crystal  space group  system  method  remark  result  measured
Heusler MnIr2Ga  -  -  MS-PBEl  -  theoretical energy gap 0.00 eV  -
Pb2Ag2Bi2Se3S3  Pm  -  MACE-MPA-0 (machine-learned potential)  without LO-TO splitting  highest Γ-point phonon frequency 249 1/cm  -
Pb6CdSnSe8  P2/m  -  DFT-HSE06  -  lattice parameter a 7.475 Å; cell parameter along the b axis 4.309 Å; c-axis lattice parameter 14.27 Å; calculated density 7.729 g/cm³; mean nearest-neighbor separation 2.991 Å; ∠(a, c) of the conventional cell 100.1 degrees  -
WCoNi6  P4/mmm  -  PET-OMat-S (machine-learned potential)  -  elastic constant C44 128.6 GPa; Hill-averaged Poisson ratio 0.313; polycrystalline longitudinal sound velocity 5.552 km s⁻¹; transverse elastic wave velocity in the polycrystal 2.895 km s⁻¹; elastic Debye temperature θ_D 428.3 K  -
Tl2HCl  P4/mmm  -  OFR2  -  CBM effective mass 0.38 mₑ  -
AgCuIn2Te4  I-4  -  DFT-r2SCAN  -  atomic volume 32.1 Å^3/atom  -
C8H12N4  P-1  uniaxial strain ε = +1.2% along [001]  HSE06+D3  -  atomic volume 9.5 Å^3/atom  unstrained C8H12N4 (P-1): volume = 9.86 Å³/atom (183 K, diffraction)
Na2CdGeS4  Pmn21  -  DFT-PBEsol  -  atomic volume 25.0 Å^3/atom  -
H4Pb2CuO4Br2  P4mm  -  DFT-HSE06  -  theoretical energy gap 3.08 eV  -
Co4PtNi5  C2/m  -  DFT-r2SCAN  -  net spin moment 1.14 μB/atom  -
FeCo4Ni8  C2/m  at 4 gigapascals  DFT-PBEsol  -  atomic volume 10.3 Å^3/atom  -
V4AuAlB2  P-6m2  -  DFT-HSE06  without LO-TO splitting  highest Γ-point phonon frequency 708 1/cm  -